* Cd6TeS3Se2 in Cm, +0.5% biaxial strain in the (001) plane: DFT (r2SCAN) (remark: doubtful) directional harmonic mean hole mass ⟨1/mh*⟩⁻¹ 0.378 m_0
* CrZr4NbN6 in P-3m1: HSEsol magnetic moment 0.19 μB per atom
* InAlGa2P4 in Cm: GFN1-xTB (tight binding) volume per atom 22.9 Å³/atom
* Pb2SnHf3O9 in P-3m1: DFT (PBEsol) formation enthalpy -2.50 eV per atom
* SrCaPb2O6 in P4/mmm: SevenNet-l3i5+D3(BJ) (machine-learned potential) formation enthalpy -1.63 eV per atom
* HfO2 in P42/nmc, +2.4% uniaxial strain along [001]: DFT (LDA) calculated min. direct gap 4.536 eV; vs expt.: unstrained HfO2 (monoclinic, P21/c): smallest direct gap 5.61 eV (powder, 300 K, diffuse reflectance)
* Sr2TiSnO6 in Fm-3m: DFT (PBEsol) formation enthalpy -2.76 eV per atom
* Mn2Co2N in Cmmm: PW91 magnetic moment 1.40 μB per atom
* MoReTe4, two-dimensional crystal: DFT (LDA) WF 4.63 eV
* calcite-type CoCO3: PBE+U formation enthalpy -1.68 eV per atom; vs expt.: formation enthalpy -713 kJ/mol, or -1.48 eV/atom (298 K)
* YZnPb in Imma: DFT (PBE) volume per atom 24.6 Å³/atom
* HfPtSe4 in P2/m: vdW-DF2 (remark: without LO-TO splitting) maximum zone-center phonon frequency (no LO-TO splitting) 199 1/cm